{"compound": "Li₂PtH₆", "space_group": "Fm3̄m, no. 225", "method": "DFT-HSE06", "calculated smallest direct gap [eV]": 5.644}
{"compound": "SrPbGe₂O₆", "space_group": "Fm3̄m, no. 225", "system": "+0.75% uniaxial deformation along [111]", "method": "DFT-PBEsol", "volume [Å³ per atom]": 11.3}
{"compound": "FeSn2", "space_group": "Fddd", "method": "DFT-r2SCAN", "density [g/cm³]": 8.242, "mean distance to the nearest neighbour [Å]": 2.769, "lattice constant a [Å]": 5.411, "lattice constant b [Å]": 9.297, "lattice constant c [Å]": 18.79, "mean distance from the Fe site to its 10 nearest neighbours [Å]": 2.794}
{"compound": "Au₂GaSb₂", "space_group": "Cmc2₁, no. 36", "method": "DFT-PBEsol", "remark": "without LO-TO splitting", "highest zone-center phonon frequency [cm⁻¹]": 204}
{"compound": "SrGa₂As₂", "space_group": "P6₃/mmc, no. 194", "system": "cell parameters taken from SrGa₂P₂", "method": "DFT-r2SCAN", "elastic constant C33 [GPa]": 145.7, "elastic constant C44 [GPa]": 51.71, "Poisson's ratio (Hill average)": 0.255, "longitudinal speed of sound in a polycrystal [km/s]": 5.236, "transverse speed of sound in a polycrystal [km/s]": 3.005, "elastic Debye temperature [K]": 352.7}
{"compound": "In4AlN3Sb2", "space_group": "Cm", "method": "HISS", "density of states within about 0.2 eV of the Fermi level [states/eV per atom]": 0.111}
{"compound": "BaLuTe₂Cl", "space_group": "P4/mmm, no. 123", "method": "DFT-r2SCAN", "elastic constant C13 [GPa]": 13.97, "elastic constant C33 [GPa]": 107.5, "elastic constant C44 [GPa]": 15.89, "Poisson's ratio (Hill average)": 0.266, "longitudinal speed of sound in a polycrystal [km/s]": 3.641, "transverse speed of sound in a polycrystal [km/s]": 2.055}
{"compound": "NbAg₂", "space_group": "Immm, no. 71", "method": "vdW-DF2", "formation energy [eV per atom]": 0.34}
{"compound": "In3BAl2Sb6", "space_group": "Pmm2", "method": "DFT-HSE06", "calculated smallest direct gap [eV]": 0.461}
{"compound": "Heusler Co₂MnGa", "method": "MACE-MPA-0 (machine-learned potential)", "longitudinal speed of sound in a polycrystal [km/s]": 5.890, "transverse speed of sound in a polycrystal [km/s]": 3.313, "elastic Debye temperature [K]": 481.6, "expt.": "Debye temperature 360 K (L21 full Heusler, single crystal, calorimetric, specific heat)"}
{"compound": "VMo₃", "space_group": "Fm3̄m, no. 225", "system": "under 5 GPa", "method": "optB88-vdW", "bulk modulus [GPa]": 265}
{"compound": "Ag₂GeS₃", "space_group": "P1, no. 1", "method": "DFT-PBEsol", "volume [Å³ per atom]": 22.0, "expt.": "Ag2GeS3 (Cmc21): volume 22.06 Å³/atom (diffraction)"}
{"compound": "Au₃Cu₂", "space_group": "P3̄m1, no. 164", "system": "+3.6% uniaxial deformation along [112̄0]", "method": "BEEF-vdW", "remark": "doubtful", "energy relative to the unstrained cell [meV/atom]": 0.795}
{"compound": "N", "space_group": "P42/mnm", "method": "r²SCAN+D3(BJ)", "calculated band gap [eV]": 7.14, "expt.": "N2 (Pa-3): optical gap 8.5 eV (film, 6 K, VUV absorption)"}
{"compound": "ErCu₂As₂", "space_group": "P3̄m1, no. 164", "method": "MACE-MPA-0 (machine-learned potential)", "shear modulus (Hill average) [GPa]": 32.21, "Young's modulus (Hill average) [GPa]": 87.07, "elastic constant C11 [GPa]": 157.6, "elastic constant C12 [GPa]": 63.02, "elastic constant C13 [GPa]": 66.96, "elastic constant C33 [GPa]": 171.5}
{"compound": "Tl₂TeS₄", "space_group": "C2/m, no. 12", "method": "r²SCAN+D4", "calculated smallest direct gap [eV]": 1.080}
{"compound": "MgSiN₂", "space_group": "Cm, no. 8", "system": "cell parameters taken from MgGeN₂", "method": "TPSS", "remark": "doubtful", "hole mass (harmonic mean over directions) [m_e]": 1.437}
{"compound": "CoNi₄Ru₂Si₄", "space_group": "P3m1, no. 156", "method": "DFT (LDA)", "calculated band gap [eV]": 0.00}
{"compound": "AgZrPO₅", "space_group": "C2/c, no. 15", "method": "DD-RSH-CAM", "calculated smallest direct gap [eV]": 6.239}
{"compound": "ordered Cd₀.₂₅Mg₀.₇₅O", "space_group": "R3̄m, no. 166", "method": "vdW-DF-C09", "remark": "doubtful: it includes the strain energy of another functional's geometry", "formation energy [eV per atom]": -2.54}
{"compound": "TaW₇", "space_group": "C2/m, no. 12", "system": "-1.6% uniaxial deformation along [100]", "method": "DFT-r2SCAN", "longest distance from W to its first shell of neighbours [Å]": 2.779, "mean transverse strain [%]": 0.498}
{"compound": "LaIrSi", "space_group": "P2₁3, no. 198", "system": "under 0.5 GPa", "method": "DFT-r2SCAN", "volume [Å³ per atom]": 21.9, "expt.": "LaIrSi (P213) at ambient pressure: volume 21.47 Å³/atom (diffraction)"}
{"compound": "RbNaBi2Ti4O12", "space_group": "Amm2", "method": "DFT-r2SCAN", "volume [Å³ per atom]": 13.2}
{"compound": "Mn₂Fe₂PdPt₅Ni₆", "space_group": "Fmm2, no. 42", "method": "DFT-PBEsol", "formation energy [eV per atom]": -0.19}
{"compound": "LiAsO₂", "space_group": "P2₁/m, no. 11", "method": "rev-vdW-DF2", "lowest optical phonon at the zone centre (negative if imaginary) [cm⁻¹]": 32.88}
{"compound": "AuFeIBr₃", "space_group": "P1, no. 1", "method": "r²SCANh", "net magnetic moment [μB per atom]": 0.00}
{"compound": "LaAlGa₂O₆", "space_group": "R3̄, no. 148", "method": "DFT-HSE06", "mean electron effective mass [electron masses]": 0.42}
{"compound": "CsCuC2", "space_group": "P4/mmm", "method": "r²SCAN+D3(BJ)", "mean electron effective mass [electron masses]": 0.44}
{"compound": "Fr₃HBr₂", "space_group": "P3̄m1, no. 164", "method": "DFT-r2SCAN", "remark": "doubtful", "hole mass (harmonic mean over directions) [m_e]": 7.172}
{"compound": "PbCd2SeTe2", "space_group": "P3m1", "system": "at 1 GPa", "method": "DFT-PBEsol", "volume [Å³ per atom]": 34.5}
{"compound": "CrRuFeAl", "space_group": "F4̄3m, no. 216", "method": "LAK", "volume [Å³ per atom]": 13.2}
{"compound": "Sc₃Se₂S₂", "space_group": "C2/m, no. 12", "method": "DFT-PBEsol", "volume [Å³ per atom]": 21.5}